Computed values

Compound  Space group  Case  Method  Remark  Result  experimental value
KCdAsO4  Pnma  -  DFT (r2SCAN)  -  E_f -1.62 eV atom⁻¹  -
Zr16SiAs15  Im-3m  -  DFT (r2SCAN)  -  volume 20.3 Å^3/atom  -
LuIn2  Cmmm  (131) surface  DFT (r2SCAN)  on (131), next to Lu  adsorption energy ΔE_ads of H2O dissociated into neighboring fragments, calculated with r2SCAN -1.83 eV  -
Li2HfN2  P-3m1  -  DFT (r2SCAN)  -  E_f -1.36 eV atom⁻¹  -
β-CuB4O7  -  -  r²SCAN+U  -  volume 7.5 Å^3/atom  -
Ti5Sn2N3  R-3m  -  DFT (r2SCAN)  -  D_calc 6.48 g/cm3; energy above the convex hull of competing phases 27 meV per atom; cohesive energy (E_coh) 5.72 eV atom⁻¹; N(EF) 0.67 per eV per atom  -
Bi3SbO7  P-1  -  an optimally tuned hybrid with spin-orbit coupling  -  calculated electronic band gap 3.61 eV  band gap 2.71 eV (powder, UV-vis diffuse reflectance)
CsSbO3  R-3  -  r²SCAN+rVV10  -  D_calc 5.43 g/cm3; energy above the convex hull of competing phases -1 meV per atom; cohesive energy (E_coh) 4.19 eV atom⁻¹  -
Cu2ZnSiTe2Se2  C2  -  r²SCAN+rVV10  -  compression modulus 65 GPa  -
Tl2GeO3  Cmc21  -  DFT (r2SCAN)  -  volume 18.8 Å^3/atom  -
MgZn2-type ZrTc2  -  -  DFT-PBEsol  -  compression modulus 234 GPa  -
La2In3Sn3  P4mm  (113) face  DFT (r2SCAN)  -  E_surf 0.68 J/m2  -
Sr2Ca(PO4)2  R-3m  (11-20) surface  DFT (r2SCAN)  -  E_surf 0.81 J/m2  -
CaVO2  R-3m  (10-14) face  r²SCAN+U  -  H adsorption energy at an anion site 1.42 eV  -
ordered ZnSn0.5Ge0.5Sb2  I-4  -  hybrid DFT (HSE06)  -  calculated electronic band gap 0.47 eV  -
Ba2Ga  Pnma  -  vdW-DF3-opt2  -  D_calc 4.35 g/cm3; energy above the convex hull of competing phases 56 meV per atom; N(EF) 1.44 per eV per atom  -
ZnGa2SnN4  I-42m  -  DFT (r2SCAN)  -  E_f -0.35 eV atom⁻¹  -
YTa3N6  P21/m  interstitial Se  r²SCAN, against HSE06's band edges  -  min(ET − EV, EC − ET) for the deepest defect level 0.48 eV  -
Cu2ZnGeTe3S  Cm  -  r²SCAN+rVV10  -  D_calc 5.78 g/cm3; energy above the convex hull of competing phases 61 meV per atom; cohesive energy (E_coh) 3.34 eV atom⁻¹  -
ordered Sc0.5Al0.5N  Pna21  -  HSE06 with spin-orbit coupling where it matters, over all directions  -  me* 1.33 m_0  -
BaAl4O7  Pnma  -  r²SCAN, of the electrons alone, at long wavelengths  -  refr. index 1.671; n_max − n_min 0.005  -
ordered Ca3Mg0.875Zn0.125O4  Fmmm  -  r²SCAN0  -  D_calc 3.53 g/cm3; energy above the convex hull of competing phases 92 meV per atom  -
Sc2AgAl  P4/mmm  (001) face  DFT (r2SCAN)  -  E_surf 1.42 J/m2  -
BiTa7O19  P-6c2  interstitial Be (Be_i)  the study of a defect (r²SCAN, against HSE06's band edges)  -  defect formation energy E_f (EF at midgap, most favorable chemical potentials) -0.20 eV; interstitial formation energy at mid-gap (elemental reference) -3.48 eV  -
BeSiAsP  I212121  -  hybrid DFT (HSE06)  -  calculated electronic band gap 1.49 eV  -
monoclinic GeP  -  -  r²SCAN+rVV10  -  magnetization M 0.00 μB/atom  -
Ta2VC3  C2/m  neutral C vacancy  DFT (r2SCAN)  -  vacancy-induced change in total magnetic moment 0.46 μB  -
AgTa2Te4  C2/m  (101) face, slab: large  the study of adsorption in HSE06 (starting from r²SCAN+rVV10's structures)  -  energy of adsorption of CO from the Heyd–Scuseria–Ernzerhof (HSE06) functional -1.07 eV  -
LiIr4Al3  Im-3m  -  DFT (r2SCAN)  -  r.m.s. velocity on the Fermi surface 9.31 10⁵ m/s; plasma frequency ωp along a 6.73 eV; intraband plasma frequency for b-axis polarisation 6.73 eV; intraband plasma frequency for c-axis polarisation 6.73 eV  -
BaCu2Te2  Pnma  (101) face  DFT (r2SCAN)  -  E_surf 0.45 J/m2  -
MgNbPt2  Fm-3m  -  DFT (r2SCAN)  -  E_f -0.64 eV atom⁻¹  -
Ba2Bi2O5  P21/c  -  DFT (r2SCAN)  -  energy of the next band above the CBM at the same k-point, relative to the CBM 1.11 eV; smallest separation ΔE_min to the next band for near-edge hole states 0.03 eV; smallest principal effective mass of holes 1.45 m_0; highest hole effective mass in any crystal direction 2.18 m_0; absolute VBM offset between spin channels 0.00 eV; energy separation to the next band at the valence band maximum 0.15 eV  -